Task: estimate the r2SCAN result for Sr2Ni2Sb2N (P-1).
Answer: unit-cell edge length a 4.131 Å, cell length b 6.606 Å, c-axis lattice parameter 6.493 Å, mass density 5.997 g cm⁻³, ⟨d_NN⟩ 2.259 Å and mean nearest-neighbour (NN) distance of antimony for a coordination number of 3 2.548 Å

Q: What does r2SCAN give for ZrP2S6 (P4_2/m)?
A: The unit-cell edge length a is 6.801 Å and the c-axis lattice parameter is 9.548 Å.
In experiments on ZrP2S6 (P42/m), a = 6.682, c = 9.489 Å (single crystal).

Task: estimate the r2SCAN result for a Lu(Sr) center in Sr2CoB2O6 (C2/m) (1 of 6 replaced) (remark: not the ground state).
Answer: unit-cell edge length a 9.214 Å, cell length b 5.052 Å, c-axis lattice parameter 6.004 Å, ⟨d_NN⟩ (dopant site, 9-fold coordination) 2.449 Å and ΔV/V (per-atom volumes) -0.741 %

Q: What does r2SCAN give for a C(N) center in Mo3N2 (R-3m) (1 of 14 replaced)?
A: The unit-cell edge length a is 2.853 Å, the c-axis lattice parameter is 23.91 Å, the ⟨d_NN⟩ (dopant site, 6-fold coordination) is 2.160 Å and the ΔV/V (per-atom volumes) is 0.288 %.